{"compound": "BaFe2PSb", "space_group": "I4mm", "method": "MACE-MPA-0 (machine-learned potential)", "formation enthalpy [eV atom⁻¹]": -0.50}
{"compound": "monoclinic Bi2In2Se3Te3", "space_group": "Cm", "method": "PBEsol+D3(BJ)", "remark": "doubtful: it includes the strain energy of another functional's geometry", "formation enthalpy [eV atom⁻¹]": -0.20}
{"compound": "trigonal NiAl2", "space_group": "P-3m1", "method": "DFT-r2SCAN", "density of states within about 0.2 eV of the Fermi energy [states/eV per atom]": 0.394}
{"compound": "tetragonal Pb2NiN2", "space_group": "I4/mmm", "method": "rev-vdW-DF2", "lattice constant a [angstrom]": 3.844, "lattice parameter c [angstrom]": 11.79, "crystal density [g/cm3]": 9.551, "mean NN distance [angstrom]": 2.022, "minimum first-shell coordination distance d_min of Ni [angstrom]": 1.750, "longest Ni bond length in the first coordination shell [angstrom]": 1.750}
{"compound": "Ga2SeS", "system": "sheet", "method": "PW91", "remark": "doubtful", "electron affinity (EA) [eV]": 3.98}
{"compound": "monoclinic GeSiN2O", "space_group": "Cm", "system": "-1.5% uniaxial strain along [100], other dimensions held", "method": "DFT (LDA)", "effective mass of electrons [mₑ]": 0.60}
{"compound": "hexagonal PTaC2", "space_group": "P6_3mc", "method": "PBE+D3(BJ)", "average volume per atom [Å^3/atom]": 11.6}
{"compound": "NaH", "space_group": "Fm-3m", "method": "DFT-PBEsol", "crystal density [g/cm3]": 1.445, "mean NN distance [angstrom]": 2.398, "lattice constant a [angstrom]": 4.796, "average distance from the Na site to its 6 nearest neighbors [angstrom]": 2.398, "observed": "density = 1.36 g/cm³ (rock salt, X-ray density), a = 4.89 Å (rock salt)"}
{"compound": "Mg2SnGeO4", "space_group": "Cm", "method": "rev-vdW-DF2", "remark": "doubtful: the result may have an error that comes from the set-up or the analysis", "effective mass of electrons [mₑ]": 1.73}
{"compound": "tetragonal ordered Zr0.5Ti0.5O2", "space_group": "I4_1/amd", "system": "+1.5% biaxial strain in the (100) plane, other dimensions held", "method": "DFT-PBE", "theoretical E_g [eV]": 3.25, "observed": "unstrained Zr0.5Ti0.5O2 (alloy, Pbcn): band gap = 3.65 eV (diffuse reflectance at room temperature)"}
{"compound": "rhombohedral LaYGa2O6", "space_group": "R32", "method": "DFT-PBE", "formation enthalpy [eV atom⁻¹]": -2.65}
{"compound": "tetragonal Cs2CuAsBr6", "space_group": "P4/mmm", "method": "PET-OMAD-S (machine-learned potential)", "isotropic shear modulus μ (Hill approximation) [GPa]": 15.56, "Hill Young's modulus E_H [GPa]": 39.66, "stiffness matrix element C11 [GPa]": 60.16, "stiffness matrix element C12 [GPa]": 17.45, "stiffness matrix element C13 [GPa]": 17.63, "stiffness matrix element C33 [GPa]": 41.35}